Crystal	Space group	System	experiment	Method	Remark	Result
β-GaSe	-	freestanding sheet, 3 layers	GaSe (phase not stated): electron affinity 3.35 eV	HSE06@PBE	-	CBM depth below vacuum 3.70 eV
orthorhombic Cd5Pt5Sr2	Amm2	barium dopant on a strontium site, 25% Ba	-	GGA-PBE	-	D(E) averaged from about 0.4 eV below to about 0.4 eV above EF 0.406 states/eV per atom
triclinic Ge11Si	P1	antimony dopant on a germanium site (site 3 of 11), 1 in 22	-	GGA-PBE	doubtful: it includes the strain energy of another functional's geometry	energy of substitution 0.38 eV
rhombohedral BiNaS2(11-20) surface	R-3m	4.0 Å film	-	r²SCAN	-	CBM depth below vacuum 2.43 eV
tetragonal AlMg2N2I	I-4m2	lithium dopant on a magnesium site (4-fold site), 1 in 10	-	GGA-PBEsol	doubtful: the moment doesn't fit the electron count, so bands are partly filled on this k-mesh	total spin moment per cell 0.582 μB; maximum local spin moment 0.066 μB
MgZn5S6	Cm	neutral S vacancy (site 1 of 6), 36-atom cell, from the pure elements	-	PBE+D3	doubtful: it includes the strain energy of another functional's geometry	E_form 4.10 eV
Ca3SnSe4	Pmmm	-	-	HSE06@PBE	-	theoretical largest Eg near the Fermi energy 1.615 eV; theoretical occupied-unoccupied gap 1.615 eV
trigonal Ca2NH(11-20) surface	P-3m1	10.4 Å film	-	LAK	-	CBM depth below vacuum 1.89 eV
φ-In2Ag	I4/mcm	-	-	WC	-	D(E) averaged from about 0.2 eV below to about 0.2 eV above EF 0.413 states/eV per atom
monoclinic Ge2STe(010) surface	Cm	4.0 Å film	-	WC	doubtful: it includes the strain energy of another functional's geometry	surface formation energy 0.30 J/m²
InScO3	C2/m	-	-	GLLB-SC	-	theoretical lowest direct bandgap 5.523 eV
rutile (TiO2)	-	(001) facet, 7.3 Å film	TiO2 (rutile, P42/mnm): mean surface energy 2.2 J/m² (calorimetry)	GGA-PBE	doubtful: it includes the strain energy of another functional's geometry	surface formation energy 1.60 J/m²
orthorhombic Al2RbCsAs2O7	Imm2	-	-	r²SCAN	-	E_f -2.35 eV per atom
cubic AgNi2Te4	Fd-3m	-	-	LAK	doubtful: it includes the strain energy of another functional's geometry	E_f -0.07 eV per atom
rhombohedral LuYSe2F2	R-3m	hafnium dopant on a lutetium site, 1 in 4	-	GGA-PBE	-	theoretical largest Eg near the Fermi energy 1.386 eV; theoretical occupied-unoccupied gap 0.000 eV
trigonal Zn2Cd2S3Te	P3m1	-	-	PET-OMAD-S+D3(BJ) (machine-learned potential)	without LO-TO splitting	highest-frequency Γ mode without LO–TO splitting 335 cm⁻¹
trigonal InBPSb(11-20) surface	P3m1	7.9 Å film	-	GGA-PBE	-	CBM depth below vacuum 3.91 eV
Zr3MoC4	R-3m	-	-	GGA-PBEsol	-	E_f -0.70 eV per atom
rhombohedral InScY2N4(11-20) surface	R-3m	5.0 Å film	-	HSEsol	-	theoretical lowest direct bandgap 1.103 eV
wurtzite MgTe	P63mc	-	band gap 3.49 eV (β, wurtzite, direct)	HSE06@PBE	-	theoretical largest Eg near the Fermi energy 3.295 eV; theoretical occupied-unoccupied gap 3.295 eV
trigonal Mn2P2As3Cl3	P31m	freestanding sheet, 1 layer	-	GGA-PBE	-	net spin moment 0.80 μB per atom
monoclinic AlGa4As5	Cm	-	-	GGA-PBE	-	hole conductivity effective mass (directional harmonic mean) 0.076 m₀
monoclinic TaYO4	P21	-	TaYO4 (P2/c): volume 12.21 Å³/atom (diffraction)	GGA-PBEsol	-	atomic volume 11.6 Å3/atom
D03 Fe3Si(110) surface	-	5.9 Å film	-	BLYP	-	workfunction 4.19 eV
orthorhombic V2ZrSi6	C222	-	-	LDA+SOC	-	theoretical VBM–CBM gap 0.00 eV
monoclinic Ti4Hf2C3N3	C2	neutral titanium vacancy (site 1 of 2), 36-atom cell, from the pure elements	-	GGA-PBE	-	E_form 5.18 eV
Ca2NCl	R-3m	(11-20) surface, 7.2 Å film	-	HSE06@PBE	-	theoretical lowest direct bandgap 2.113 eV
beta-ZrSi	Cmcm	-	ZrSi (B27, Pnma): formation enthalpy -35.3 kcal/mol, or -0.765 eV/atom (298 K)	GGA-PBE	-	E_f -0.94 eV per atom
monoclinic CdCaBr4	P2/m	freestanding sheet, 3 layers	-	PBE+D3	-	CBM depth below vacuum 4.17 eV
YSc3B8	P6/mmm	-	-	r²SCAN	-	atomic volume 10.6 Å3/atom
rhombohedral AlCu2Ag2(11-20) surface	R3m	5.6 Å film	-	GGA-PBEsol	-	surface formation energy 1.25 J/m²
Ga4AsSb3	Cm	(010) surface, 6.4 Å film	-	r²SCAN	-	surface formation energy 0.59 J/m²